When Mo3Ti4 (No. 8) (under biaxial strain of +1% in the (010) plane) is calculated with PET-MAD-S 1.6 (machine-learned potential), the volume is 16.6 Å³/atom.
We ran PBEsol on Al2CoIr2FeMn2 (No. 115) and found that its volume is 12.4 Å³/atom.
We ran r2SCAN on Co2Cu2Al3 (I4mm) and found that its volume is 12.0 Å³/atom.
We ran PBEsol on RuTlCsF6 (No. 216) and found that its volume is 18.6 Å³/atom.
We ran HSE06 on Sn4PtNiFe2Nb4 (No. 82) and found that its volume is 18.0 Å³/atom.
We ran Stillinger-Weber (force field) on Cd2HgZnS4 (Pm) (+1.5% biaxial strain in the (001) plane) and found that its volume is 24.0 Å³/atom.
We ran MS-B86bl on Al2CuNSe2 (No. 119) and found that its volume is 17.3 Å³/atom.
When Y2ZnCu2S5 (No. 8) is calculated with MACE-MPA-0+D3(BJ) (machine-learned potential), the volume is 20.7 Å³/atom.
When orpiment (As2S3) (No. 14) is calculated with rev-vdW-DF2, the volume is 23.0 Å³/atom. Experimentally, it has a volume of 23.14 Å³/atom (diffraction).
When TiVMo2O6 (R3) (-1% uniaxial strain along [0001]) is calculated with PBEsol (remark: doubtful), the volume is 10.2 Å³/atom.
We ran LDA on Au5Ta (No. 123) (+0.75% uniaxial strain parallel to [100]) and found that its volume is 16.6 Å³/atom.
We ran SevenNet-l3i5 (machine-learned potential) on ULi3O4 (No. 13) and found that its volume is 11.2 Å³/atom.
We ran r2SCAN on Ga4AlNP4 (No. 160) (under biaxial strain of -4.5% in the (0001) plane) and found that its volume is 17.0 Å³/atom.
We ran PBEsol on Pb2TiBiSe6 (R-3) (-3% biaxial strain in the (0001) plane) and found that its volume is 26.9 Å³/atom.
We ran WC on CoNiAs (F-43m) and found that its volume is 12.9 Å³/atom.
We ran PBEsol on SnHf3 (No. 63) and found that its volume is 20.9 Å³/atom.
We ran Stillinger-Weber (force field) on ordered Cd0.5Hg0.5S0.75Se0.25 (No. 6) (under biaxial strain of -1.5% in the (010) plane) and found that its volume is 25.2 Å³/atom.
When VPtS2Se2 (Pm) is calculated with rev-vdW-DF2, the volume is 19.3 Å³/atom.
When AgTi4Hf2Sb (No. 6) is calculated with r2SCAN, the volume is 18.5 Å³/atom.
When C4H6I2N2Zn (No. 63) is calculated with r2SCAN+rVV10, the volume is 16.6 Å³/atom. Experimentally, it has a volume of 17.37 Å³/atom (220 K, diffraction).
We ran HSE06 on B20 CoSi (No. 198) and found that its volume is 10.4 Å³/atom.
We ran LDA on calcite-type InBO3 (R-3c) (+2% uniaxial strain along [1-100]) and found that its volume is 10.4 Å³/atom. When unstrained InBO3 (R-3c) is measured, the volume is 10.36 Å³/atom (296 K, diffraction).
We ran r2SCAN on rock-salt SnS (under an applied pressure of 3 GPa) and found that its volume is 23.4 Å³/atom. Measurements on SnS (Fm-3m) at ambient pressure find a volume of 24.39 Å³/atom (diffraction).
When CdZn4Se4Te (R3m) is calculated with Stillinger-Weber (force field), the volume is 24.8 Å³/atom.